{"formula": "PbO-type FeSe", "xc": "B3LYP", "ΔE_f [eV atom⁻¹]": -0.60, "experimental value": "formation enthalpy -75.3 kJ/mol (298 K)"}
{"formula": "orthorhombic Re2O7", "sg": "P212121, no. 19", "xc": "B3LYP", "remark": "it relaxed far from the starting structure", "ΔE_f [eV atom⁻¹]": -1.65, "experimental value": "formation enthalpy -1.454 eV/atom (298 K)"}
{"formula": "phenakite-type Li2BeF4", "xc": "BEEF-vdW, with its ensemble's spread", "ΔE_f [eV atom⁻¹]": -3.25, "experimental value": "formation enthalpy -544.25 kcal/mol (298 K)"}
{"formula": "hexagonal MgB2", "xc": "HSE06+D3", "T_D [K]": 1108, "experimental value": "Debye temperature 1050 K (calorimetric, specific heat)"}
{"formula": "tetragonal Sr2CuO2Br2", "sg": "I4/mmm, no. 139", "xc": "DFT-r2SCAN", "average volume per atom [A^3/atom]": 20.3, "experimental value": "volume 19.50 Å³/atom (diffraction)"}
{"formula": "PrNi", "sg": "Cmcm", "xc": "vdW-DF2", "ΔE_f [eV atom⁻¹]": -0.45, "experimental value": "formation enthalpy -56.2 kJ/mol, or -0.291 eV/atom (CrB type)"}
{"formula": "alpha-BiB3O6", "xc": "DFT-PBE", "remark": "it relaxed far from the starting structure", "elastic stiffness constant C33 [GPa]": 117, "elastic stiffness constant C44 [GPa]": 7.2, "elastic stiffness constant C66 [GPa]": 63.9}
{"formula": "B2 NiAl", "sg": "Pm-3m, no. 221", "xc": "revPBE+D3", "G (polycrystalline average) [GPa]": 89.2, "E (polycrystalline average) [GPa]": 230, "isotropic Poisson ratio ν": 0.288, "elastic stiffness constant C11 [GPa]": 238, "elastic stiffness constant C12 [GPa]": 152, "elastic stiffness constant C13 [GPa]": 152, "experimental value": "shear modulus 71.5 GPa (polycrystal, 295 K), Young's modulus 190 GPa, Poisson's ratio 0.313 (polycrystal, 295 K), C11 204.6 GPa (single crystal), C12 137 GPa"}
{"formula": "tetragonal TbVO4", "sg": "I41/amd, no. 141", "xc": "vdW-DF2", "G (polycrystalline average) [GPa]": 48.6, "E (polycrystalline average) [GPa]": 129, "isotropic Poisson ratio ν": 0.327, "elastic stiffness constant C11 [GPa]": 229, "elastic stiffness constant C12 [GPa]": 41.4, "elastic stiffness constant C13 [GPa]": 78.3, "experimental value": "C11 240 GPa, C12 55 GPa"}
{"formula": "hexagonal close-packed Lu", "xc": "r²SCAN0", "G (polycrystalline average) [GPa]": 42.8, "E (polycrystalline average) [GPa]": 100, "isotropic Poisson ratio ν": 0.168, "elastic stiffness constant C11 [GPa]": 109, "elastic stiffness constant C12 [GPa]": 34.6, "elastic stiffness constant C13 [GPa]": 9.2, "experimental value": "shear modulus 27.2 GPa (single crystal, Hill average of measured single-crystal constants), Young's modulus 68.4 GPa (hcp), Poisson's ratio 0.261 (298 K), C11 88.96 GPa (hcp, single crystal, 147.4 K), C12 32 GPa (hcp, single crystal, 300 K, adiabatic), C13 28 GPa (hcp, single crystal, 300 K)"}
{"formula": "Ca3WO6", "sg": "P21/c", "xc": "HSE06+D3", "ΔE_f [eV atom⁻¹]": -2.94, "experimental value": "formation enthalpy -2930 kJ/mol (298 K, thermochemical tables)"}
{"formula": "orthorhombic Ag2CrO4", "xc": "HSEsol", "computed direct band gap [eV]": 2.75}
{"formula": "monoclinic Re4Si7", "sg": "Cm, no. 8", "xc": "rVV10", "computed bandgap energy [eV]": 0.00, "experimental value": "ReSi1.75 (alloy, triclinic, P1): band gap 0.12 eV (298 K, indirect, optical measurements)"}
{"formula": "body-centered cubic Ta", "xc": "vdW-DF-cx", "bulk modulus B_0 [GPa]": 209, "experimental value": "bulk modulus 200 GPa (bcc)"}
{"formula": "cubic SrF2", "xc": "DFT (LDA)", "G (polycrystalline average) [GPa]": 37.9, "E (polycrystalline average) [GPa]": 99.0, "isotropic Poisson ratio ν": 0.307, "elastic stiffness constant C11 [GPa]": 140, "elastic stiffness constant C12 [GPa]": 58.0, "elastic stiffness constant C13 [GPa]": 58.0, "experimental value": "shear modulus 35 GPa (298 K, ultrasonic pulse superposition), Young's modulus 88 GPa (298 K), Poisson's ratio 0.29 (cubic, 293 K, polycrystal average from single-crystal data), C11 124 GPa (single crystal), C12 43.05 GPa (fluorite, single crystal, 300 K, ultrasonic)"}
{"formula": "gamma-CuBr", "xc": "r²SCAN0", "ΔE_f [eV atom⁻¹]": -0.60, "experimental value": "formation enthalpy -105 kJ/mol (cubic)"}
{"formula": "Cu3PS4", "sg": "Pmn21", "xc": "optB86b-vdW", "unit-cell edge length a [Å]": 7.238, "lattice parameter b [Å]": 6.306, "length of lattice vector c [Å]": 6.061, "experimental value": "a = 7.289, b = 6.334, c = 6.083 Å (single crystal, 296 K, single-crystal XRD, on the paper's own axes)"}
{"formula": "monoclinic TeCl4", "sg": "C2/c, no. 15", "xc": "optB88-vdW", "ΔE_f [eV atom⁻¹]": -0.80, "experimental value": "formation enthalpy -78 kcal/mol (298 K)"}
{"formula": "orthorhombic KH3Se2O6", "sg": "Pbcn, no. 60", "xc": "optB86b-vdW", "unit-cell edge length a [Å]": 15.986, "lattice parameter b [Å]": 6.163, "length of lattice vector c [Å]": 6.304}
{"formula": "1T-ZrS2", "sg": "P-3m1", "xc": "r²SCAN0", "ΔE_f [eV atom⁻¹]": -1.90, "experimental value": "formation enthalpy -135.3 kcal/mol (298 K)"}
{"formula": "monoclinic RbBa2P5O15", "sg": "Pc, no. 7", "xc": "BLYP", "ΔE_f [eV atom⁻¹]": -2.48}
{"formula": "hexagonal Sc5Sn3", "sg": "P63/mcm, no. 193", "xc": "BEEF-vdW, with its ensemble's spread", "ΔE_f [eV atom⁻¹]": -0.64}
{"formula": "Ni2P", "sg": "P-62m", "xc": "DFT-PBE", "spin moment of nickel [μB]": 0.00}
{"formula": "RbTiO(AsO4)", "sg": "Pna21", "xc": "DFT (LDA)", "ΔE_f [eV atom⁻¹]": -2.43}